PET-OMAD-S (machine-learned potential) run on alpha-quartz germanium dioxide [P3₁21] finished: mean atomic volume = 13.6 Å^3/atom [measured: volume 13.54 Å³/atom (298 K, diffraction)]
DFT (PBE) run on rhombohedral ordered Mg₀.₅Zn₀.₅O [R3̄m] finished: mean atomic volume = 9.9 Å^3/atom
DFT (PBEsol) run on rutile hafnium oxide finished: mean atomic volume = 12.3 Å^3/atom [measured: HfO2 (P21/c): volume 11.53 Å³/atom (diffraction)]
DFT (PBEsol) run on tetragonal NaMgAs [P4/nmm] finished: mean atomic volume = 22.7 Å^3/atom [measured: volume 23.18 Å³/atom (diffraction)]